formula, symmetry, case, functional, remark, result, lab value
chalcostibite CuSbS2, -, uniaxially strained by -1.5% along [100], PET-MAD-S 1.6 (machine-learned potential), -, volume 21 Å³ per atom, unstrained CuSbS2 (Pnma): volume = 20.70 Å³/atom (diffraction)
AuRb2Cl, P4/mmm, -, BEEF-vdW, -, lowest optical phonon at the zone centre (negative if imaginary) 43.71 cm⁻¹, -
SnAu2Ag2Sb, P4mm, -, DFT (r2SCAN), -, formation energy 0.0 eV per atom, -
delafossite CuYO2, R-3m, +2% biaxial strain parallel to (11-20), DFT (r2SCAN), -, strain normal to the (11-20) plane -1.572 %, -
HfTi2GeC4, P3m1, -, DFT-PBEsol, -, lowest optical phonon at the zone centre (negative if imaginary) 74.39 cm⁻¹, -
Fe2O3, R-3c, -, DFT (r2SCAN), doubtful: two programs disagree under PBEsol, volume 9 Å³ per atom, volume = 10.06 Å³/atom (diffraction)
ordered Cd0.5Zn0.5Te, R3m, -, vdW-DF-C09, -, calculated band gap 0.7 eV, -
ZrSi, Cmcm, -, DFT (r2SCAN), -, formation energy -0.6 eV per atom, ZrSi (phase not stated): formation enthalpy = -35.4 kcal/mol (298 K)
HgAgLiSiSe3Te, P1, -, optB86b-vdW, -, formation energy -0.4 eV per atom, -
CdN6, C2, at p = 5 GPa, DFT (r2SCAN), -, lattice constant a 13.04 Å; lattice constant c 5.072 Å; density 3.945 g/cm³; mean distance to the nearest neighbour 1.310 Å, CdN6 (Pbca) at ambient pressure: density = 3.24 g/cm³
PtNi8La2Si, Immm, -, DFT (r2SCAN), -, density 9.292 g/cm³; mean distance to the nearest neighbour 2.479 Å; lattice constant a 5.048 Å; lattice constant b 8.057 Å; lattice constant c 8.529 Å; mean distance from the Pt site to its 8 nearest neighbours 2.546 Å, -
AlCu2BS4, I-4, -, hybrid DFT (HSE06), -, lattice constant a 5.167 Å; lattice constant c 9.806 Å; density 3.718 g/cm³; mean distance to the nearest neighbour 2.074 Å; shortest distance from Cu to its first shell of neighbours 2.292 Å; longest distance from Cu to its first shell of neighbours 2.350 Å, -
Cd2K3Cl7, I4/mmm, -, BLYP, doubtful: it includes the strain energy of another functional's geometry, formation energy -1.6 eV per atom, -
HgMg2Ge, Fm-3m, -, PET-OMAD-S (machine-learned potential), -, longitudinal speed of sound in a polycrystal 3.089 km/s; transverse speed of sound in a polycrystal 1.177 km/s; elastic Debye temperature 146.9 K, -
ordered K0.5Li0.5MgBi, P4mm, -, evGW0@r²SCAN, -, calculated smallest direct gap 1.202 eV, -
MgB2GeO6, R-3, "+4.5% biaxial strain in the (11-20) plane, other dimensions held", HSE06+BSE, -, binding energy of the lowest direct exciton 0.703 eV; energy of the lowest bright exciton 5.208 eV; refractive index at 589 nm with excitons 1.856, -
Zn2Cu3Sr, P6/mmm, -, rMS-RPBEl, doubtful: it includes the strain energy of another functional's geometry, formation energy -0.1 eV per atom, -
PtIrTi, P6_3/mmc, -, DFT (r2SCAN), -, "resistivity times mean free path, ρλ (along c) 9.748 10⁻¹⁶ Ω m²", -
SnCoO3, R-3, -, hybrid DFT (HSE06), without LO-TO splitting, highest zone-center phonon 643 cm⁻¹, -
KSe8, I-4m2, -, MACE-MPA-0 (machine-learned potential), -, volume 37 Å³ per atom, -
ordered Mg0.5Zn0.5O, P3m1, -, AM05, -, volume 12 Å³ per atom, -
SnPb2MgTe2S2, P2/m, -, DFT (LDA), doubtful: the cell and its end members may not have kept one structure, energy of mixing from MgPb2SnTe4 and MgPb2SnS4 in the P2/m structure 94.97 meV/atom, -
GaHf4C2Se, P-6m2, -, HISS+SOC, -, density of states within about 0.2 eV of the Fermi level 0.152 states/eV per atom, -
TlNaCu2Se2, P-3m1, -, DFT-PBEsol, -, shear modulus (Hill average) 20.55 GPa; Young's modulus (Hill average) 53.59 GPa; elastic constant C11 108.0 GPa; elastic constant C12 56.52 GPa; elastic constant C13 22.17 GPa; elastic constant C33 46.40 GPa, -